| Compound | Symmetry | System | measured | Method | Result |
|---|---|---|---|---|---|
| IrSiTe | Pbca | - | - | HSEsol | calculated band gap 0.99 eV |
| orthorhombic As2SeS2 | Pnma, No. 62 | - | - | r²SCAN | electronic permittivity by r2SCAN 6.57 |
| Rb3As4OCl6F7 | P1 | - | - | HSE06 | calculated band gap 5.05 eV |
| tetragonal BeB2S4 | I-4, No. 82 | temperature: 300 | - | HSE06 | lattice thermal conductivity in its best direction at 300 K by the Boltzmann equation in HSE06 77.92 W/(m K); mean lattice thermal conductivity with one isotope of each element at 300 K by the Boltzmann equation in HSE06 66.76 W/(m K); share of the heat-carrying phonons' scattering that is by four-phonon collisions at 300 K by the Boltzmann equation in HSE06 2.2 %; free path beyond which half of the heat is carried at 300 K by the Boltzmann equation in HSE06 177.7 nm; lattice thermal conductivity along a at 300 K by the Boltzmann equation in HSE06 56.47 W/(m K); lattice thermal conductivity along b at 300 K by the Boltzmann equation in HSE06 56.47 W/(m K) |
| orthorhombic RbBa3O2 | Cmcm, No. 63 | - | - | r²SCAN | density 2.69 g/cm³; energy above competing phases 45 meV/atom; cohesive energy 3.89 eV/atom; states at Fermi level 0.53 per eV per atom |
| Ba2C12HF | P-6m2 | - | - | r²SCAN | shear modulus 87 GPa; Young's modulus 215 GPa |
| hexagonal Mg2HfAlB8 | P6/mmm, No. 191 | spin-orbit: if heavy | - | Ziman's formula (on r²SCAN's electron-phonon coupling, with PBEsol's spin-orbit correction) | rise of the phonon-limited resistivity with temperature at 300 K in r2SCAN, with any correction for spin-orbit coupling 0.591 % per K |
| ScNiZn | Cmcm | (041) surface, no spin | - | r²SCAN | surface energy 1.65 J/m2 |
| Ti3InN | Cmcm | (023) surface | - | r²SCAN | surface energy 1.90 J/m2 |
| B1 ScS | - | - | formation enthalpy -2.14 eV/atom (powder, 298 K, mass-loss Knudsen effusion) | r²SCAN | formation energy -2.11 eV/atom |
| Zn3Al2Ge3P8 | P-4 | - | - | r²SCAN | formation energy -0.40 eV/atom |
| monoclinic AuTaO3 | P2/m, No. 10 | - | - | r²SCAN+rVV10 | calculated least direct gap 1.08 eV |
| hexagonal GdFeNi4 | P6/mmm, No. 191 | - | - | r²SCAN | bulk modulus 152 GPa |
| tetragonal CaCuO2 | P4/mmm, No. 123 | temperature: 300 | - | Boltzmann equation in PET-OMat, on a structure that the potential relaxed and DFT didn't | share of the lattice thermal conductivity that is tunnelling between modes at 300 K by the Boltzmann equation in a learned potential 5.21 %; share of the heat-carrying phonons' scattering that is by four-phonon collisions at 300 K by the Boltzmann equation in a learned potential 17.3 %; free path beyond which half of the heat is carried at 300 K by the Boltzmann equation in a learned potential 8.2 nm; lattice thermal conductivity along a at 300 K by the Boltzmann equation in a learned potential 8.25 W/(m K); lattice thermal conductivity along b at 300 K by the Boltzmann equation in a learned potential 8.25 W/(m K); lattice thermal conductivity along c at 300 K by the Boltzmann equation in a learned potential 4.15 W/(m K) |
| trigonal Sc3Pt2AuSnSb2 | P3m1, No. 156 | - | - | r²SCAN | formation energy -1.15 eV/atom |
| tetragonal OsAl2 | I4/mmm, No. 139 | temperature: 300, mass of: Al, mass: 9.0 | - | Boltzmann equation in r²SCAN, with Al's mass set to 9 | mean lattice thermal conductivity at 300 K by the Boltzmann equation in r2SCAN, with one element's mass changed 37.35 W/(m K); lattice thermal conductivity in its best direction at 300 K by the Boltzmann equation in r2SCAN, with one element's mass changed 39.52 W/(m K); lattice thermal conductivity in its worst direction at 300 K by the Boltzmann equation in r2SCAN, with one element's mass changed 33.00 W/(m K); ratio of the best direction's lattice thermal conductivity to the worst's at 300 K by the Boltzmann equation in r2SCAN, with one element's mass changed 1.20; mean lattice thermal conductivity with one isotope of each element at 300 K by the Boltzmann equation in r2SCAN, with one element's mass changed 39.85 W/(m K); mean width of the phonons, as a share of their frequency, at 300 K by the Boltzmann equation in r2SCAN, with one element's mass changed 0.83 % |